Calculated properties

8H-carborundum, at 5 GPa; DFT-r2SCAN; V/N: 10.1 A^3/atom [expt.: SiC (8-layer polytype, P63mc) at ambient pressure: volume = 10.34 Å³/atom (diffraction)]
Fe₂Rh (Fd3̄m); HISS (remark: doubtful); V/N: 13.2 A^3/atom
TaNb₂Cr₂Mo (Cmmm), +2.4% biaxial strain in the (010) plane; HSE12; V/N: 15.8 A^3/atom
LaYO4 (P1); PET-OMAD-S+D3(BJ) (machine-learned potential); V/N: 13.9 A^3/atom